- CuAg (space group #166): r²SCAN+SOC volume 14.5 Å3/atom
- Bi₂Mg₄O (space group #139): MACE-MPA-0 (machine-learned potential) (remark: without LO-TO splitting) top zone-centre optical mode 385 cm-1
- Sn2S3Te (space group C2/m): rVV10 density of electronic states g(E) within roughly 0.4 eV on either side of the Fermi level 0.235 states/eV per atom, largest normal-mode wavenumber at the simulation cell's Brillouin-zone center 284.1 cm-1
- AlGa3SnSb2Te (space group Cm): r²SCAN+rVV10 (remark: doubtful: it includes the strain energy of another functional's geometry) E_form -0.18 eV atom⁻¹
- Lu₄NO₃ (space group #221): PBEsol lowest q = 0 optical phonon frequency ν_opt (minus sign if imaginary) 120.6 cm-1, electron-phonon mass enhancement parameter λ 0.594, electron mean free path (EMFP) at 300 K 6.213 nm
- SrSn4 (space group I4/mmm): PET-MAD-S 1.6 (machine-learned potential) volume 31.8 Å3/atom [measured: SrSn4 (Cmcm): volume 28.32 Å³/atom (293 K, diffraction)]
- SrP₄ (space group #14): PET-OMAD-S (machine-learned potential) volume 24.5 Å3/atom
- LaPt2CuSi2 (space group P-3m1): PBEsol E_form -0.86 eV atom⁻¹
- GaAl3N4 (space group Amm2), -1% biaxial strain in the (001) plane: r²SCAN lattice thermal conductivity (κ_xx + κ_yy + κ_zz)/3 at 300 K 141.8 W/m·K, Tr(κ_L)/3 at 300 K with zero isotopic mass variance 149.0 W/m·K
- GaNi₂Pd (space group #123), (110)-plane biaxial strain: +1.6%, cell clamped out of plane: HSE06 (remark: doubtful: it relaxed to a cell whose proportions differ from the given one's by over 8%; without LO-TO splitting) top zone-centre optical mode 230 cm-1
- NbWMo4 (space group Cmmm): HISS volume 15.7 Å3/atom
- trigonal barium silicide: HISS lowest q = 0 optical phonon frequency ν_opt (minus sign if imaginary) 141.1 cm-1
- SnKS₃ (space group #2): rev-vdW-DF2 (remark: doubtful: it includes the strain energy of another functional's geometry) E_form -0.79 eV atom⁻¹
- Ta4GeSiN2 (space group P-6m2): N12 volume 13.4 Å3/atom
- tricarbon disulfide (C₃S₂) (space group #64): rVV10 theoretical E_gap 1.63 eV
- GaCoGe (space group #216): RPA@r²SCAN E_form -0.08 eV atom⁻¹